Computed values

At the MACE-MPA-0 (machine-learned potential) level, ReO3 (P6322) shows a volume per atom of 12.0 Å³ per atom. When ReO3 (Pm-3m) is measured, the volume is 13.02 Å³/atom (diffraction).

At the r2SCAN level, monoclinic HfWNb2N4 (P2/m) shows a DOS within ~0.2 eV of EF of 0.433 states/eV per atom.

At the PBEsol level, a sheet of SnO (remark: doubtful) shows a directionally averaged hole effective mass (harmonic mean) of 1.220 m0.

At the r²SCAN+D3(BJ)-ATM level, NaLiGa2Se4 (C2221) shows a directionally averaged hole effective mass (harmonic mean) of 0.647 m0.

According to GFN1-xTB (tight binding), Ga5AlP6 (Cm) (-1% biaxial strain in the (001) plane) has an energy difference ΔE with respect to the unstrained lattice of 2.140 meV atom⁻¹ and a mean in-plane normal stress in the tension-positive convention of -1.578 GPa.

According to PBE+U, orthorhombic Ho2MnO4 (Cmce) (remark: 4f levels left out) has a calculated band gap on the k-point mesh, which may exceed the true gap (0 if below 0.1 eV) of 1.46 eV.

At the MACE-MPA-0 (machine-learned potential) level, NbRe2 (P-3m1) shows a volume per atom of 16.6 Å³ per atom.

According to MACE-MPA-0+D3(BJ) (machine-learned potential), orthorhombic Sr2HfZrO6 (Amm2) has a volume per atom of 14.3 Å³ per atom.

According to r2SCAN, tetragonal perovskite SrRuO3 (I4/mcm) (+0.5% (110) biaxial strain) has a lattice strain perpendicular to the (110) planes of -0.305 %.

At the rigid-ion Morse (force field) level, monoclinic ordered Ge0.25Si0.75O2 (C2) (+1% (001) biaxial strain) shows a volume per atom of 14.9 Å³ per atom.

At the SevenNet-0+D3(BJ) (machine-learned potential) level, trigonal BaSr2MgSn2O8 (P-3m1) shows an E_form of -2.37 eV/atom.

According to rSCAN, PtFe3 (P4/mmm) (on the lattice of MnFe3) has a magnetic moment per atom of 2.16 μB per atom. When unstrained Fe0.75Pt0.25 (Pm-3m) is measured, the saturation moment per atom is 2.15 μB.